{"compound": "InPO4", "space_group": "Cmmm", "method": "PBEsol", "bulk elastic modulus [GPa]": 216, "lab value": "InPO4 (Cmcm): bulk modulus = 97 GPa (powder, synchrotron XRD in a diamond anvil cell)"}
{"compound": "Sr2Ag2SeTeF2", "space_group": "P4mm", "method": "PBE0", "bulk elastic modulus [GPa]": 52}
{"compound": "LaScIn2O6", "space_group": "R-3", "method": "SevenNet-l3i5 (machine-learned potential)", "bulk elastic modulus [GPa]": 114}
{"compound": "Pt2CuZn", "space_group": "Cmmm", "method": "PET-OMat-S (machine-learned potential)", "bulk elastic modulus [GPa]": 180}
{"compound": "In3BP4", "space_group": "Amm2", "method": "SG4", "bulk elastic modulus [GPa]": 76}
{"compound": "Sr2Zn3Ge", "space_group": "Pmm2", "method": "PET-OMat-S (machine-learned potential)", "bulk elastic modulus [GPa]": 37}
{"compound": "In2PAs", "space_group": "R-3m", "method": "GFN1-xTB (tight binding)", "bulk elastic modulus [GPa]": 50}
{"compound": "ZnInAlSeTe3", "space_group": "P1", "method": "PBEsol", "bulk elastic modulus [GPa]": 33}
{"compound": "Ni2Ag3", "space_group": "R-3m", "method": "PET-OMat-S (machine-learned potential)", "bulk elastic modulus [GPa]": 122}
{"compound": "TiIrSi", "space_group": "Pnma", "method": "r2SCAN", "bulk elastic modulus [GPa]": 227}
{"compound": "Hf3NbN4", "space_group": "Pmm2", "method": "SevenNet-0 (machine-learned potential)", "bulk elastic modulus [GPa]": 275}
{"compound": "NiPtBi2", "space_group": "P-3m1", "method": "SevenNet-0 (machine-learned potential)", "bulk elastic modulus [GPa]": 107}